zirconium nickel oxide Zr$_3$NiO (space group Cmcm); r2SCAN+rVV10; density of states within about 0.4 eV of the Fermi level: 0.656 states/eV per atom
Sr3Fe2O7 (space group I4/mmm); r2SCAN+rVV10; density of states within about 0.4 eV of the Fermi level: 0.136 states/eV per atom; spin polarisation near the Fermi level: 48.79 %; largest spin moment on one atom: 3.313 μB; vs experimental value: ordered moment = 3.58 μB (for Fe, give or take 0.11, the in-plane moment of an elliptical helix, smaller along c, at 10 K, by neutron diffraction, on a single crystal)
titanium tantalum carbide TiTaC (space group R3m), neutral missing C atom (site 1 of 2), periodic cell with 24 atoms; DFT (LDA); density of states within about 0.4 eV of the Fermi level: 0.675 states/eV per atom
Mo4WAl (space group C2/m); DFT-PBEsol; density of states within about 0.4 eV of the Fermi level: 0.587 states/eV per atom
Sc3Ru2Pt (space group P-3m1), neutral Ru-on-Sc antisite (next to 4 Pt and 4 Ru), 36-atom cell; DFT-r2SCAN; density of states within about 0.4 eV of the Fermi level: 0.436 states/eV per atom
FeCo$_2$Ga$_4$ intermetallic (space group I4/mmm), neutral antisite Fe on the Ga sublattice, periodic cell with 28 atoms; DFT-r2SCAN (remark: doubtful: two programs disagree under PBEsol); density of states within about 0.4 eV of the Fermi level: 0.449 states/eV per atom; net spin moment of the cell: 2.292 μB; largest spin moment on one atom: 3.078 μB
Pd$_5$Sn$_7$ intermetallic (space group I4mm), substitutional In impurity at the Sn site (site 2 of 3), substituted fraction x = 1/21; DFT-r2SCAN; density of states within about 0.4 eV of the Fermi level: 0.334 states/eV per atom
AlB2-type VB$_2$; WC; density of states within about 0.4 eV of the Fermi level: 0.406 states/eV per atom